Computed values

With DFT (r2SCAN), we obtain for the (301) surface of Zr2AuBe2 (P4/mbm) a work function Φ of 3.88 eV.

With DFT (r2SCAN), we obtain for TmRu3B2 (P6/mmm) an atomic volume of 12.9 Å³ per atom. As measured, it has a volume of 12.97 Å³/atom (diffraction).